Simulation summary

potarite (PdHg) (P4/mmm) | LDA | a: 2.987 Å | c-axis lattice parameter: 3.700 Å | theoretical density: 15.45 g/cm^3 | mean nearest-neighbour distance: 2.808 Å | minimum nearest-neighbour distance: 2.808 Å [measured: a = 3.021, c = 3.707 Å (diffraction), density = 14.88 g/cm³ (potarite, measured on natural mineral)]
W2S3Te (Pmn21), sheet, 1 layer | HSE06@PBE | calculated minimum vertical band gap: 2.141 eV
PdPt2SeS5, 2D sheet | r²SCAN (remark: doubtful) | conduction band minimum below the vacuum level: 4.95 eV
Pt3Au2Cu intermetallic, slab model of the (100) surface, approximately 9 Å thick, indexed in the ordered unit cell, with Ni on the outermost Au sites | GGA-PBEsol | work function: 5.02 eV
Ta2VC3 (I4/mmm), (110) surface, 6.5 Å film | GGA-PBEsol | mean nearest-neighbour distance: 2.088 Å | slab thickness d between the centres of the outermost atoms: 4.530 Å | minimum nearest-neighbour distance: 1.953 Å
Ag (111) (Fm-3m), film 7.0 angstroms in thickness | WC | calculated bandgap energy: 0.00 eV [measured: bulk Ag (Fm-3m): band gap = 0 eV (a metal, no gap)]
tantalum niobium phosphide TaNbP2 (Imm2), (100) surface plane, film 6.6 angstroms in thickness | GGA-PBEsol | mean nearest-neighbour distance: 2.446 Å | slab thickness d between the centres of the outermost atoms: 5.226 Å | minimum nearest-neighbour distance: 2.383 Å
L12 TiCo3 (Pm-3m) | SevenNet-l3i5 (machine-learned potential) | cell volume per atom: 11.7 Å^3/atom [measured: volume = 11.38 Å³/atom (diffraction)]
hafnium titanium silicide HfTiSi4 (F222), neutral vacant Hf site (VHf), cell size N_atoms = 36 | GGA-PBE | DOS within ~0.4 eV of E_F: 0.396 states/eV per atom
zinc-blende InSb (F-43m), (110) surface, 14.1 Å film | r²SCAN+rVV10 | conduction band minimum below the vacuum level: 4.10 eV [measured: electron affinity = 4.59 eV (single crystal, (110) face, photoelectric threshold minus gap)]
Zn6S5Se (P3m1), P-for-S substitution (PS) (site 3 of 5), 1 in every 20 substituted | PET-MAD-S 1.6+D3(BJ) (machine-learned potential) | substitution energy E_sub: 2.26 eV
indium aluminum nitride InAlN2, slab model of the (010) surface, slab thickness of about 12 Å, surface indexed in the ordered cell | GGA-PBEsol | a: 3.297 Å | cell length b: 5.377 Å | mean nearest-neighbour distance: 1.940 Å | height difference Δz between the highest and lowest atoms: 9.341 Å
Ba2SeS3 (P1) | GGA-PBE | average distance between each Se atom and its closest neighbour: 2.295 Å
MoP (P-6m2) | MACE-MPA-0 (machine-learned potential) | cell volume per atom: 14.2 Å^3/atom [measured: volume = 14.35 Å³/atom (diffraction)]
magnesium zinc oxide Mg3ZnO4 (Pm-3m), neutral vacant O site (VO) (next to 6 Mg), cell size N_atoms = 32 | GGA-PBEsol | average outward displacement of the defect's nearest neighbors: 0.017 Å | largest atomic shift in the host crystal: 0.017 Å
hexagonal La2O3 (10-11), film 11.8 angstroms in thickness | GGA-PBEsol | conduction band minimum below the vacuum level: 1.12 eV [measured: La2O3 (P-3m1): electron affinity = 1.9 eV]
rhombohedral Sb2Se3, 2D sheet, 1L nanosheet | r²SCAN+D3(BJ) | formation energy per atom: -0.22 eV atom⁻¹
covellite CuS (0001) (P63/mmc), film 5.4 angstroms in thickness | GGA-PBE | DOS within ~0.2 eV of E_F: 0.541 states/eV per atom
lithium chloride LiCl (R-3m), S-for-Cl substitution (SCl), doped with 6.25% sulfur and biaxially strained by +1% in the (111) plane | PBE+D3(BJ) | net magnetic moment of the simulation cell (spin only): 1 Bohr magnetons | maximum site-projected spin moment: 0.464 Bohr magnetons
lanthanum scandium bismuth oxide LaSc2BiO6 (R3), neutral vacant O site (VO) (3-fold site), cell size N_atoms = 30 | GGA-PBEsol | average outward displacement of the defect's nearest neighbors: 0.139 Å | largest atomic shift in the host crystal: 0.669 Å
Sn3GeO8 (Immm), Sb substituting for Sn (site 2 of 2), 1 in 6 | GGA-PBEsol (remark: doubtful: it includes the strain energy of another functional's geometry) | substitution energy E_sub: 1.44 eV
delafossite CuScO2 (10-10) (R-3m), film 5.5 angstroms in thickness | GGA-PBEsol | calculated bandgap energy: 0.87 eV [measured: bulk CuScO2 (3-layer polytype, R-3m): optical gap = 3.88 eV (powder, UV-vis absorption spectra)]
PtSn4 intermetallic (Ccce), (001) surface plane, film 9.6 angstroms in thickness | GGA-PBE | γ_surf: 0.58 J/m²
Mn2GaAl intermetallic (Pmmm), (110) surface plane, film 8.7 angstroms in thickness | GGA-PBE | density of states at the Fermi level: 0.826 states/eV per atom | maximum site-projected spin moment: 2.936 Bohr magnetons
FePd (R-3m), (11-20) surface, 4.1 Å film | GGA-PBE | γ_surf: 1.67 J/m²
Cu4Al (R-3m), (10-11) surface, 9.0 Å film | LDA (remark: doubtful: it includes the strain energy of another functional's geometry) | γ_surf: 1.53 J/m²
titanium tantalum vanadium silicide Ti2TaVSi8 (C222) | revPBE | DOS within ~0.4 eV of E_F: 0.313 states/eV per atom
magnesium mercury zinc sulfide MgHgZn2S4 (P3m1) | GGA-PBEsol | cell volume per atom: 21.5 Å^3/atom
ilmenite-type MgSnO3 (R-3) | GGA-PBE | cell volume per atom: 11.7 Å^3/atom
manganese nickel fluoride MnNiF4 (Cmmm) | mBJ (remark: not the ground state) | maximum site-projected spin moment: 4.720 Bohr magnetons
LiCaP (P31m), In substituting for Li, 1 in 9 | SevenNet-l3i5 (machine-learned potential) | substitution energy E_sub: 1.17 eV
La2Ti2O7 (Cmc21), N substituting for O (site 2 of 7), 7.14% N | r²SCAN0 | calculated highest occupied to lowest unoccupied eigenvalue gap: 3.067 eV | net magnetic moment of the simulation cell (spin only): 1 Bohr magnetons | maximum site-projected spin moment: 0.627 Bohr magnetons